Q: What does HSE06 give for TcKRb2O4 [I-4]?
A: The calculated smallest direct gap is 2.545 eV.

Task: estimate the HSE06 result for ordered GaAs0.6Sb0.4 [R3m].
Answer: calculated smallest direct gap 0.222 eV
Experiment gives GaAs0.6Sb0.4 (alloy, F-43m) a band gap of 0.95 eV (298 K, E0 transition; flash-evaporated films and bulk samples, optical measurement).

Q: What does HSE06 give for ReBi2CuO6 [C2/m]?
A: The calculated smallest direct gap is 1.966 eV.

Q: What does HSE12 give for Tl2LaAcSe2S2 [P2/m] ([010]–[100] shear strain: +1.5%)?
A: The calculated smallest direct gap is 2.931 eV.

Q: What does optB86b-vdW give for Al2Sc5N7 [R-3m] ((0001)-plane biaxial strain: +1.5%)?
A: The calculated smallest direct gap is 1.383 eV.

Task: estimate the AM05 result for Al3P2As [Pmm2].
Answer: calculated smallest direct gap 1.377 eV

Task: estimate the RS-DDH result for ordered Cd0.75Zn0.25Se0.25Te0.75 [Pmm2].
Answer: calculated smallest direct gap 1.530 eV

Task: estimate the HSE06 result for CuAu-ordered copper indium diselenide.
Answer: calculated smallest direct gap 0.691 eV
As measured, CuInSe2 (I-42d) has a band gap of 1.05 eV (optical absorption).

Task: estimate the HSE06 result for TlRb2SbO4 [Imm2].
Answer: calculated smallest direct gap 3.987 eV

Task: estimate the DSH result for Ga2AlP3 [P3m1] (on the lattice of Ga2AlAs3).
Answer: calculated smallest direct gap 2.055 eV

Q: What does LC-ωPBE give for ordered KNa0.5Li0.5Se [P-4m2]?
A: The calculated smallest direct gap is 8.171 eV.

Q: What does HSE06 give for magnesium orthosilicate [P-3m1]?
A: The calculated smallest direct gap is 6.674 eV.
As measured, Mg2SiO4 (forsterite, Pnma) has a band gap of 8.7 eV (300 K, normal-incidence specular reflectance).

Task: estimate the LDA+SOC result for ordered Cd0.75Zn0.25S [P3m1].
Answer: calculated smallest direct gap 0.935 eV

Task: estimate the HSE06 result for ordered Ge0.1Si0.9 [R3m].
Answer: calculated smallest direct gap 2.081 eV and hole mass (harmonic mean over directions) 0.214 m_e

Task: estimate the DD-PBE0 result for ordered K0.5Na0.5NbO3 [Pm] ((001)-plane biaxial strain: -0.75%).
Answer: calculated smallest direct gap 4.465 eV

Task: estimate the DD-r2SCANH result for ordered Sc0.5In0.5N [C2/m].
Answer: calculated smallest direct gap 2.538 eV

Q: What does WC give for MgZn2O3 [P-3m1]?
A: The calculated smallest direct gap is 1.831 eV.
In the lab, MgZn2O3 (alloy, P63mc) shows a band gap of 3.99 eV (film, optical transmission).

Q: What does r2SCAN0 give for α-hexacelsian (barium aluminosilicate)?
A: The calculated smallest direct gap is 7.952 eV.

Task: estimate the HISS result for ordered In0.6Ga0.4As0.2Sb0.8 [R3m] (remark: doubtful).
Answer: calculated smallest direct gap 0.418 eV

Task: estimate the HSE12+SOC result for ordered Ba0.5Ca0.5Se [P6_3/mmc].
Answer: calculated smallest direct gap 3.589 eV

Task: estimate the LDA result for Al2SiS [I-42d] (-2% uniaxial deformation along [100]).
Answer: calculated smallest direct gap 1.456 eV

Q: What does HSE06 give for Ge2CN4 [Aea2] (using the Si2CN4 cell parameters)?
A: The calculated smallest direct gap is 5.424 eV.

Q: What does HSE06 give for ordered Sn0.125Si0.875 [P3m1] (biaxially strained by +3.6% in the (0001) plane, cell otherwise fixed) (remark: doubtful)?
A: The calculated smallest direct gap is 0.261 eV.

Task: estimate the HSE06 result for ordered MgS0.2Se0.8 [R3m].
Answer: calculated smallest direct gap 3.626 eV

Q: What does r²SCAN give for ordered In0.25Al0.75N [P3m1] (using the GaAl3N4 cell parameters)?
A: The calculated smallest direct gap is 2.092 eV.

Q: What does HSE06 give for ZnHg2MgCd2S6 [Cm] ((001)-plane biaxial strain: -2%)?
A: The calculated smallest direct gap is 1.835 eV.

Q: What does r²SCAN give for wurtzite AlSb [P63mc] (+1.5% biaxial strain in the (0001) plane)?
A: The calculated smallest direct gap is 1.150 eV.
Measurements on unstrained AlSb (zincblende, F-43m) find a smallest direct gap of 2.4 eV.

Task: estimate the HSE12 result for AuIn3As2Te2 [P-4m2] (on the lattice of AgIn3As2Te2).
Answer: calculated smallest direct gap 0.199 eV

Task: estimate the HSE06 result for SrRaBr4 [R-3m] (biaxially strained by +3% in the (0001) plane, cell otherwise fixed).
Answer: calculated smallest direct gap 5.355 eV

Task: estimate the HSE06+D3(BJ) result for germanium diselenide [C222] (remark: doubtful).
Answer: calculated smallest direct gap 1.165 eV
As measured, GeSe2 (P21/c) has a band gap of 2.5 eV (crystalline).

Q: What does B3PW91 give for CuLuO2 [R-3m] ((10-10)-plane biaxial strain: +1%)?
A: The calculated smallest direct gap is 4.538 eV.

Task: estimate the DD-RSH-CAM result for ordered CsYS1.5Te0.5 [P3m1] ((0001)-plane biaxial strain: -3%).
Answer: calculated smallest direct gap 2.443 eV